[r²SCAN+rVV10] CsI3 in No. 62, temperature: 300: Γ_4ph/Γ_total of heat-carrying phonons at 300 K (r2SCAN, BTE) = 16 %, Λ at κ_cum/κ_L = 0.5 (r2SCAN phonon BTE, 300 K) = 3.7 nm
[r²SCAN] scheelite-type SrZnF4: average volume per atom = 14.4 Å³/atom; vs lab value: volume 14.42 Å³/atom (diffraction)
[r²SCAN] Zr2NbSi in No. 82: crystal density = 6.53 g/cm^3, cohesive energy = 6.13 eV/atom, DOS at the Fermi level = 0.604 per eV per atom
[HSE06+D3] GaSiSe3 in No. 148: formation energy per atom = -0.54 eV/atom